First-principles data

With AM05, we obtain for Ag3CoSc4 (space group P4/mmm, tetragonal) (uniaxially strained by +2.4% along [001]) a net spin moment of 0.00 μB per atom. With r²SCAN, we obtain for In2CdCu2Se5 (space group Cm, monoclinic) (biaxial ε_∥ = -0.8%, (001) plane) a volume per atom of 25.2 Å³/atom. As measured, ZrSiO4 (I41/amd) has a C33 of 489.6 GPa (zircon), a C44 of 113.6 GPa (ultrasonic pulse superposition and phase comparison), a Poisson's ratio of 0.25 (zircon, 298 K), a longitudinal speed of sound of 8.935 km/s (zircon, single crystal, 298 K, Hill average from single-crystal elastic constants, ultrasonic pulse), a transverse speed of sound of 4.828 km/s (zircon, single crystal, 298 K, Hill average from single-crystal elastic constants, ultrasonic pulse) and a Debye temperature of 725 K (zircon, from elastic constants). With PBEsol, we obtain for ZrSiO4 (space group I41/amd) an elastic stiffness c33 of 465.4 GPa, an elastic stiffness c44 of 103.8 GPa, a Poisson's ratio from the Hill-averaged bulk and shear moduli of 0.301, a longitudinal sound velocity v_l (polycrystalline) of 8.760 km/s, a transverse elastic wave velocity in the polycrystal of 4.678 km/s and a Θ_D (elastic) of 701.1 K. With LDA, we obtain for Ag3Au2 (space group I4/mmm, tetragonal) a density of states within about 0.2 eV of the Fermi energy of 0.273 states/eV per atom and a total energy with respect to the R-3m structure of -9.77 meV per atom. With vdW-DF, we obtain for Ti2Rh4Ni2B (space group I4/mmm) a density of states within about 0.2 eV of the Fermi energy of 0.653 states/eV per atom. Calculations on TaCr3Ag2S8 (space group R-3m, rhombohedral) (all spins aligned parallel) with PBEsol+SOC yield a net spin moment of 0.63 μB per atom. With HSE06+D3, we obtain for zinc metagermanate (space group P21/m, monoclinic) an average nearest-neighbor distance at the 5-coordinate Zn site of 2.047 angstrom. With HSE06+D3(BJ), we obtain for W3S2Se2Te2 (space group P3m1, trigonal) a calculated smallest direct gap of 0.599 eV. With r²SCAN, we obtain for Ta3Mo4 (space group I4/mmm) (on the lattice of Ta3V4) an average nearest-neighbor distance ⟨d_NN⟩ of 2.692 angstrom and a mean radius of the first coordination shell around the molybdenum site of 2.822 angstrom. Calculations on LiPdSr2As2 (space group Pmma, orthorhombic) with r²SCAN (remark: doubtful: it includes the strain energy of another functional's geometry) yield a heat of formation of -1.09 eV per atom. With r²SCAN, we obtain for sodium lanthanum titanate (space group P4/mmm, tetragonal) (biaxial ε_∥ = +1%, (100) plane) a strain energy per atom of 2.626 meV per atom and a ⟨σ_∥⟩ (tension positive) of 3.846 GPa. Calculations on BiPtSe (space group Pmn21, orthorhombic) (+2.25% shear deformation between [001] and [100]) with rSCAN yield a density of states within about 0.2 eV of the Fermi energy of 0.525 states/eV per atom.